{"compound": "Ni₅GeO₄(BO₃)₂", "space_group": "Pmc2₁, no. 26", "method": "r²SCAN+U", "shear modulus [GPa]": 79, "E [GPa]": 206}
{"compound": "NiTiTeO₆", "space_group": "P4₂nm, no. 102", "method": "the RPA on the spins' coupling (on r²SCAN+U's orbitals)", "remark": "too small to rank the orders", "RPA energy gain of ferromagnetic over antiparallel alignment [meV per magnetic atom]": -4}
{"compound": "CoSeS", "space_group": "P213", "system": "(110) surface", "method": "r2SCAN meta-GGA", "E_vac − E_F [eV]": 5.4}
{"compound": "Ba₈V₇O₂₂", "space_group": "C2/m, no. 12", "method": "r²SCAN+U", "remark": "the magnetic order is undecided", "maximum local magnetic moment [μ_B]": 1.52, "magnetic polarization J [T]": 0.15, "min(E_non-FM) − E_FM [meV per magnetic atom]": 1}
{"compound": "LiSrPO4", "space_group": "P61", "method": "HSE06 hybrid DFT", "theoretical energy gap [eV]": 7.1}
{"compound": "B3 AlP", "method": "HSE06 hybrid DFT", "theoretical smallest direct band-gap energy E_g,dir [eV]": 4.20, "measured": "smallest direct gap 3.6 eV (298 K, at zone centre)"}
{"compound": "CaY2BeO5", "space_group": "Pna21", "method": "r2SCAN meta-GGA", "E_f [eV per atom]": -3.5}
{"compound": "MgZr₅In₃", "space_group": "P6₃/mcm, no. 193", "method": "r2SCAN meta-GGA", "cell volume per atom [Å³/atom]": 22}
{"compound": "Li₄Ti₇O₁₆", "space_group": "Pnnm, no. 58", "method": "r²SCAN+DMFT at 600 K, paramagnetic", "largest unscreened (instantaneous) local moment along one axis within DMFT [μ_B]": 1.15, "largest long-lived local moment along one axis in paramagnetic DMFT [μ_B]": 0.03}
{"compound": "Ti₃Ir₃Al₂", "space_group": "R3m, no. 160", "method": "r2SCAN meta-GGA", "cell volume per atom [Å³/atom]": 15}
{"compound": "FeAl", "space_group": "Pm-3m", "system": "no spin", "method": "r2SCAN meta-GGA", "cell volume per atom [Å³/atom]": 11, "measured": "FeAl (Pm-3m): volume 12.32 Å³/atom (diffraction)"}
{"compound": "Ba₂YRuO₆", "space_group": "Fm3̄m, no. 225", "method": "r2SCAN meta-GGA", "density [g cm⁻³]": 6.39, "energy relative to the most stable decomposition products [meV/atom]": -70, "E_coh [eV per atom]": 5.91}
{"compound": "CsY₂CuSe₄", "space_group": "Cmcm, no. 63", "method": "an optimally tuned hybrid with spin-orbit coupling", "theoretical energy gap [eV]": 2.4}
{"compound": "CoP₃", "space_group": "Im3̄, no. 204", "method": "the RPA on formation and cohesion (on r²SCAN's orbitals)", "remark": "from ferromagnetic hcp Co", "RPA-calculated E_form [eV per atom]": -0.48, "measured": "formation enthalpy -48.9 kcal/mol (298 K)"}
{"compound": "chalcopyrite CuGaSe₂", "method": "r2SCAN meta-GGA", "magnetic moment per atom [μB/atom]": 0.0}
{"compound": "Mn₅Ga₃Ge₂", "space_group": "Cmcm, no. 63", "method": "r2SCAN meta-GGA", "remark": "the magnetic order is undecided", "magnetic moment per atom [μB/atom]": 0.0}
{"compound": "Ac₃SiTe₂", "space_group": "Fddd, no. 70", "method": "r²SCAN+rVV10", "cell volume per atom [Å³/atom]": 37}
{"compound": "Fe2TiO5", "space_group": "Cmcm", "method": "a test of r²SCAN+U's magnetic order (no splitting calculated)", "remark": "not an altermagnet", "mean AM spin splitting at the HSE06 level [eV]": 0.000}
{"compound": "La₄GaTe₃", "space_group": "P2/c, no. 13", "method": "r²SCAN+rVV10", "cell volume per atom [Å³/atom]": 34}
{"compound": "CdAs2O6", "space_group": "P-31m", "method": "r2SCAN meta-GGA", "bulk modulus B [GPa]": 152}
{"compound": "Pm₂RhSi₃", "space_group": "P6/mmm, no. 191", "system": "(101̄1) slab", "method": "r2SCAN meta-GGA", "E_vac − E_F [eV]": 3.2}
{"compound": "Cu₂GaAlSe₄", "space_group": "I4̄, no. 82", "method": "HSE06 hybrid DFT", "theoretical energy gap [eV]": 1.8, "measured": "CuAl0.5Ga0.5Se2 (alloy): band gap 2.21 eV (single crystal, 10 K, from A exciton series, wavelength-modulated reflectivity)"}
{"compound": "Sr₄V₄O₁₁", "space_group": "C2/c, no. 15", "method": "HSE06 hybrid DFT", "E_f [eV per atom]": -2.9}
{"compound": "Nb₅N₆", "space_group": "P6₃/mcm, no. 193", "method": "r2SCAN meta-GGA", "shear modulus [GPa]": 165, "E [GPa]": 416}
{"compound": "beta-Nb₂N", "system": "(101̄0) slab", "method": "r2SCAN meta-GGA", "E_vac − E_F [eV]": 3.2}
{"compound": "HgBeTe₂", "space_group": "I4̄2d, no. 122", "method": "r²SCAN+rVV10", "theoretical smallest direct band-gap energy E_g,dir [eV]": 1.47}
{"compound": "Li₂CuO₂", "space_group": "Immm, no. 71", "method": "r²SCAN+U", "magnetic moment per atom [μB/atom]": 0.0, "measured": "saturation moment per atom 0.198 μB (single crystal, in a saturating field, 1.45 K, pulsed-field magnetization to 60 T)"}
{"compound": "YCu₃Ti₄O₁₂", "space_group": "Im3̄, no. 204", "method": "r2SCAN meta-GGA", "bulk modulus B [GPa]": 230}
{"compound": "Heusler Co₂FeGe", "system": "(110) slab", "method": "r2SCAN meta-GGA", "E_vac − E_F [eV]": 4.7}
{"compound": "Fe11O12", "space_group": "P-1", "method": "r²SCAN+U", "E_f [eV per atom]": -1.5}
{"compound": "HfVTc", "space_group": "Imma, no. 74", "system": "(211) slab", "method": "r2SCAN meta-GGA", "surface energy γ [J/m²]": 2.9}
{"compound": "LiHf₂H₆", "space_group": "Immm, no. 71", "method": "r2SCAN meta-GGA", "shear modulus [GPa]": 59, "E [GPa]": 148}